{"compound": "tetragonal SnHf3O8", "space_group": "I-42m", "method": "evGW0@PBEsol", "calculated energy gap [eV]": 5.59}
{"compound": "trigonal PdLiCsF6", "space_group": "P312", "method": "mBEEF", "remark": "doubtful", "harmonic mean of the directional hole effective masses [mₑ]": 6.233}
{"compound": "rhombohedral Be3CdSe3Te", "space_group": "R3m", "method": "revTPSS", "formation energy per atom [eV/atom]": -0.56}
{"compound": "tetragonal AgYOSe", "space_group": "P4/nmm", "method": "MS2", "calculated direct band gap [eV]": 1.351}
{"compound": "hexagonal CrAs2", "space_group": "P-6m2", "method": "DFT (PBEsol)", "remark": "without LO-TO splitting", "highest optical phonon frequency at Γ [cm^-1]": 350}
{"compound": "K3AgCl4", "space_group": "Cmmm", "system": "on the lattice of K3NaCl4", "method": "evGW0@r2SCAN", "calculated energy gap [eV]": 5.95}
{"compound": "cubic Sc3MgO", "space_group": "Pm-3m", "method": "SevenNet-l3i5 (machine-learned potential)", "G_VRH [GPa]": 37.27, "Hill Young's modulus EH [GPa]": 99.55, "elastic stiffness c11 [GPa]": 139.3, "elastic stiffness c12 [GPa]": 81.85, "elastic stiffness c44 [GPa]": 44.38, "Poisson's ratio from the Hill-averaged bulk and shear moduli": 0.336}
{"compound": "tetragonal Zr2LaN3", "space_group": "I4/mmm", "method": "DFT (PBEsol)", "elastic stiffness c33 [GPa]": 407.0, "elastic stiffness c44 [GPa]": 104.5, "direction-averaged Drude plasma frequency [eV]": 5.473, "in-plane Drude plasma frequency [eV]": 5.540, "bare c-axis plasma frequency ωp,c [eV]": 5.335, "directionally averaged resistivity–mean free path product [10⁻¹⁶ Ω m²]": 12.65}
{"compound": "orthorhombic MgSc2", "space_group": "Cmcm", "method": "DFT (PBEsol)", "V/N [Å³ per atom]": 23.0}
{"compound": "Ba3SrO4", "space_group": "Pm-3m", "system": "+3% shear strain between [110] and [001]", "method": "optB88-vdW", "E_strain [meV atom⁻¹]": 2.319, "shear stress σs [GPa]": 1.206}
{"compound": "orthorhombic Li3Na3TePo2", "space_group": "Imm2", "system": "+0.75% [001] uniaxial strain", "method": "HISS+SOC", "calculated energy gap [eV]": 2.11}
{"compound": "trigonal AlZnCsF6", "space_group": "P312", "method": "AM05", "calculated energy gap [eV]": 5.57}
{"compound": "orthorhombic Pb3SeTe2", "space_group": "Immm", "method": "LC-ωPBE", "calculated energy gap [eV]": 4.28}
{"compound": "Ruddlesden-Popper Sr2TiO4", "space_group": "I4/mmm", "system": "+1.5% shear strain between [100] and [001]", "method": "DFT (PBEsol)", "lowest zone-center optical phonon frequency (negative if imaginary) [cm^-1]": 112.7, "ε∞ (isotropic average)": 5.027, "orientationally averaged refractive index in the long-wavelength limit": 2.242, "lab value": "unstrained Sr2TiO4 (I4/mmm): electronic permittivity 4.5 (powder, infrared reflectivity fit)"}
{"compound": "rhombohedral B2PSb", "space_group": "R3m", "system": "ε_biax = +4.5% in the (0001) plane", "method": "r2SCAN meta-GGA", "lattice parameter a [Å]": 3.625, "unit cell dimension c [Å]": 16.91, "calculated density [g/cm3]": 4.512, "average nearest-neighbor distance ⟨dNN⟩ [Å]": 2.075, "smallest first-neighbour distance of phosphorus [Å]": 1.940, "distance from phosphorus to the furthest atom in its first coordination sphere [Å]": 2.179}
{"compound": "tetragonal Sn3GeO8", "space_group": "P-4m2", "method": "r2SCAN+D3(BJ)-ATM", "remark": "without LO-TO splitting", "highest optical phonon frequency at Γ [cm^-1]": 798}
{"compound": "tetragonal Ta2PbO6", "space_group": "P4/mmm", "system": "+2.25% [001] uniaxial strain", "method": "r2SCAN0", "calculated energy gap [eV]": 4.15}
{"compound": "CaMgPH", "space_group": "R-3m", "method": "DFT (PBEsol)", "harmonic mean of the directional hole effective masses [mₑ]": 0.358, "G_VRH [GPa]": 38.93, "Hill Young's modulus EH [GPa]": 93.80, "elastic stiffness c11 [GPa]": 112.7, "elastic stiffness c12 [GPa]": 36.19}
{"compound": "tetragonal InLiSe2", "space_group": "P-4m2", "method": "r2SCAN meta-GGA", "calculated energy gap [eV]": 1.71, "lab value": "InLiSe2 (Pna21): band gap 2.85 eV"}
{"compound": "tetragonal Ag2RhMg3", "space_group": "P4/mmm", "method": "DFT (PBEsol)", "V/N [Å³ per atom]": 16.6}
{"compound": "monoclinic HgSb2S2Cl2", "space_group": "C2/m", "method": "DFT (PBEsol)", "formation energy per atom [eV/atom]": -0.47}
{"compound": "CsLi2Sb", "space_group": "Amm2", "method": "HSE06 hybrid DFT", "V/N [Å³ per atom]": 32.8}
{"compound": "orthorhombic Ga2InNi3Fe3Nb3", "space_group": "Imm2", "method": "DFT (PBEsol)", "bulk modulus [GPa]": 194}
{"compound": "LiNbO3-type ZnGeO3", "space_group": "R3c", "method": "r2SCAN meta-GGA", "V/N [Å³ per atom]": 9.5}